| Formula | Symmetry | Case | lab value | Method | Remark | Calculated bandgap [eV] |
|---|---|---|---|---|---|---|
| (11-20)-oriented SnPbTe2 surface | R-3m, No. 166 | film 6.9 angstroms in thickness | - | DFT (PBE) | - | 0.0 |
| (11-20)-oriented TaHfN2 surface | P-6m2, No. 187 | film 7.5 angstroms in thickness | - | r2SCAN meta-GGA | - | 0.0 |
| (11-20)-oriented PbSiC2 surface | P3m1, No. 156 | film 6.8 angstroms in thickness | - | HSE06 hybrid DFT | doubtful: the step to a band edge, which was taken from another method's bands, may not hold here | 0.6 |
| CrNbO4 (chromium niobate) | I-4m2, No. 119 | (1 0 0) face, film 7.7 angstroms in thickness | bulk CrNbO4 (alloy, P42/mnm): band gap 2.39 eV (UV-vis diffuse reflectance) | DFT-LDA | doubtful: the gap is so narrow that the bands may be crossed or inverted | 0.1 |